Calculated properties

| Crystal | Space group | Case | Theory | Result | experimental value |
|---|---|---|---|---|---|
| CdIn5O8 | #216 | - | r2SCAN | bulk modulus 146 GPa | - |
| CsCaCo4P4 | #123 | - | PBEsol | density 5.28 g/cm³; energy above competing phases 29 meV/atom; states at Fermi level 0.74 per eV per atom | - |
| La8HoSc7O24 | P-1 | no spin | HSE06 | density 6.08 g/cm³ | - |
| PbZrO4 | #65 | - | HSE06 | calculated least direct gap 2.49 eV; calculated band gap with spin-orbit coupling 2.53 eV | - |
| NiPt15Si24 | #156 | - | r2SCAN | formation energy -0.5 eV per atom | - |
| PrNiSi2 | #63 | (111) surface plane, no spin | PBEsol | work function 4.0 eV | - |
| ZrTaN | #129 | - | r2SCAN | formation energy -1.3 eV per atom | - |
| BaB2Se6 | Cmce | - | r2SCAN | calculated band gap 2.0 eV | - |
| Hf4ZrMnSb2 | #140 | - | r2SCAN | volume 21 Å³ per atom | - |
| Th2ZnGa3 | #69 | - | r2SCAN+rVV10 | density 9.31 g/cm³; energy above competing phases -8 meV/atom; cohesive energy 4.58 eV/atom; states at Fermi level 0.39 per eV per atom | - |
| Zr3Sn4Sb2 | #5 | - | r2SCAN, from the Fermi surface | mean plasma frequency 3.67 eV | - |
| MnN | #194 | - | r2SCAN | largest atomic moment 3.20 μB; magnetisation 0.00 T; size of the spin polarisation at Fermi level 0.00 %; lead of parallel spins over the best other order -227 meV per magnetic atom | MnN (θ, tetragonally distorted rocksalt, I4/mmm): ordered moment 3.3 μB (for Mn, 298 K, neutron powder diffraction) |
| BiAl(BO3)2 | #148 | - | HSE06 | calculated least direct gap 5.83 eV; calculated band gap with spin-orbit coupling 4.50 eV | - |
| AgPd3O4 | #223 | - | r2SCAN | largest atomic moment 0.17 μB; magnetisation 0.05 T; size of the spin polarisation at Fermi level 36 %; lead of parallel spins over the best other order 8 meV per magnetic atom | - |
| Ta4Tc | #166 | - | r2SCAN | mean surface energy of the equilibrium shape 2.875 J/m²; flatness of the equilibrium shape 1; elongation of the equilibrium shape 1.01; sphericity of the equilibrium shape 0.96; formation energy of a 5 nm particle 0.158 eV per atom | - |
| CuIr2O6 | #150 | (11-20) surface plane | r2SCAN | surface energy 1.6 J/m² | - |
| Mn3Ni5 | Cmmm | (221) surface | the study of adsorption in BEEF-vdW (on RPBE's structures) | spread of the adsorption energy of H over BEEF-vdW's ensemble 0.07 eV | - |
| BaPd6Ga4 | #187 | - | r2SCAN | volume 17 Å³ per atom | - |
| defect chalcopyrite HgGa2S4 | - | - | r2SCAN+rVV10 | volume 22 Å³ per atom | volume 22.21 Å³/atom (diffraction) |
| Ruddlesden-Popper SrLa2Al2O7 | - | - | r2SCAN | volume 12 Å³ per atom | - |
| CsTmZnTe3 | #63 | (010) surface plane | r2SCAN+rVV10 | surface energy 0.3 J/m² | - |
| K4Fe4(PO4)5 | #9 | - | r2SCAN+U | volume 14 Å³ per atom | - |
| NbSi | #62 | - | r2SCAN | calculated band gap 0.0 eV | - |
| Sc2RuSi2 | #12 | (20-1) surface plane | r2SCAN | work function 3.2 eV | - |
| L12 MnNi3 | Pm-3m | - | r2SCAN | elongation of the equilibrium shape 1; flatness of the equilibrium shape 1; share of the equilibrium shape on its main form of face 50 %; mean surface energy of the equilibrium shape 2.339 J/m²; formation energy of a 5 nm particle 0.002 eV per atom; sphericity of the equilibrium shape 0.96 | - |
| NaYMg30O32 | #123 | - | r2SCAN | bulk modulus 162 GPa | - |
| BaErAuSe3 | Cmcm | - | r2SCAN+rVV10 | formation energy -1.7 eV per atom | - |
| LiCr(PO4)F | #2 | (001) surface plane, on: anion | r2SCAN+U | adsorption energy of H on an anion -1.58 eV | - |
| HfTiN | P3m1 | (0001) surface, slab: large | r2SCAN | adsorption energy of F by r2SCAN -3.04 eV | - |
| Nd6DySe8 | #225 | (100) surface plane | RPBE | adsorption energy of H by RPBE 0.22 eV | - |
| Mg2CdSe3 | Cmc21 | - | r2SCAN | shear modulus 16 GPa; Young's modulus 44 GPa | - |
| CdAs2 | #98 | - | the study of doping limits (r2SCAN, against HSE06's band edges) | n-type doping limit below the conduction-band bottom -0.43 eV; p-type doping limit above the valence-band top 0.03 eV | - |